Computed values

compound	space group	system	theory	remark	result	measured
AgAlCoNi	Pmmm, no. 47	-	PBEsol	-	a-axis length 3.416 Å; b 3.804 Å; c-axis lattice parameter 3.862 Å; ρ 8.354 g/cm³; ⟨dNN⟩ 2.556 Å; mean bond length at the Ag site for 12-fold coordination 2.615 Å	-
O12PbSnSr8	R-3, no. 148	-	r2SCAN	-	formation enthalpy -2.65 eV/atom	-
As8Ga3In5	Pm, no. 6	-	r2SCAN50	-	computed largest energy gap near the Fermi level 2.633 eV; computed highest occupied to lowest unoccupied eigenvalue gap 2.633 eV	-
fcc Fe	-	Ge_Fe, 1 in 27	r2SCAN+rVV10	-	substitution energy -0.55 eV	-
Cs2TlSb	Imm2	(100) surface, 11.5 Å film	r2SCAN+D3(BJ)-ATM+SOC	-	EA 1.77 eV	-
Ge2Y3	P4/mbm, no. 127	(101)-oriented surface, 7.3 Å film	HSE06	doubtful: it includes the strain energy of another functional's geometry	E_surf 1.43 J m⁻²	-
gamma′-Co3Ta	-	Si_Co, 1 in 24	r2SCAN	-	a-axis length 3.607 Å; ⟨dNN⟩ (dopant site, 12-fold coordination) 2.563 Å; relative change in volume per atom 0.549 %	-
YScAu2Ga2	-	(11-20) film, about 9 Å thick, with Ag for the outermost Au	PBEsol	-	electronic DOS in a window of about ±0.2 eV centered on the Fermi energy 0.595 states/eV per atom	-
AsSU	P4/nmm, no. 129	(100)-oriented surface, 7.6 Å film	LDA	-	electronic DOS in a window of about ±0.2 eV centered on the Fermi energy 2.219 states/eV per atom; spin polarization ratio near the Fermi energy 80.99 %; largest local magnetic moment (spin contribution) 1.688 μB	-
As2MoTa	P-3m1, no. 164	-	r2SCAN+SOC	-	formation enthalpy -0.37 eV/atom	-
CCrGaTa	P-6m2, no. 187	-	HSE06	-	electronic DOS in a window of about ±0.4 eV centered on the Fermi energy 0.288 states/eV per atom; spin polarization ratio near the Fermi energy 39.76 %; largest local magnetic moment (spin contribution) 2.377 μB	-
Ge3La2O2Sc4	I4/mmm, no. 139	(101)-oriented surface, 4.2 Å film	PBEsol	-	E_surf 1.24 J m⁻²	-
AlMnPt2	P4/mmm, no. 123	(110)-oriented surface, 16.1 Å film	HSE06	not the ground state	magnetic moment per atom 1.13 μB per atom	-
Cu4In4S7Se	Imm2, no. 44	-	r2SCAN	-	formation enthalpy -0.63 eV/atom	-
Al2Ru	I4/mmm, no. 139	Re_Al, 1 in 18	HSE06	-	computed largest energy gap near the Fermi level 0.206 eV; computed highest occupied to lowest unoccupied eigenvalue gap 0.000 eV	undoped Al2Ru (Fddd): band gap 0.3 eV (polycrystal, 95% dense, Arrhenius fit of resistivity above 500 K)
FePd3Pt	Cm, no. 8	-	EAM (force field)	-	V/N 14.0 Å³/atom	-
NbPdTi2	P4/mmm, no. 123	-	HSE06	-	electronic DOS in a window of about ±0.4 eV centered on the Fermi energy 0.721 states/eV per atom	-
AlB6InN6P2	C2, no. 5	-	r2SCAN+D3(BJ)	-	V/N 22.4 Å³/atom	-
CdMgSeTe	Cc, no. 9	-	PBEsol	-	computed largest energy gap near the Fermi level 1.358 eV; computed highest occupied to lowest unoccupied eigenvalue gap 1.358 eV	-
Cl4NV	P-1, no. 2	-	DD-r2SCANH	-	computed largest energy gap near the Fermi level 3.586 eV; computed highest occupied to lowest unoccupied eigenvalue gap 3.586 eV	-
P2Ru4Y	P4_2/mnm, no. 136	-	LDA	-	electronic DOS in a window of about ±0.4 eV centered on the Fermi energy 0.769 states/eV per atom	-
CoF8Mg3	C2/m, no. 12	-	r2SCAN+rVV10	-	magnetic moment per atom 0.25 μB per atom	-
Ag2CdGeS4	Pmn2_1, no. 31	Pb_Ge, 1 in 4	LDA	doubtful: it includes the strain energy of another functional's geometry	substitution energy 1.09 eV	-
Hg3Mg6SeS5Te3	P31m	-	B3PW91	doubtful: it includes the strain energy of another functional's geometry	ΔH_mix relative to HgMg2Se2Te (P3m1) and HgMg2S2Te (P3m1) -1.585 meV/atom	-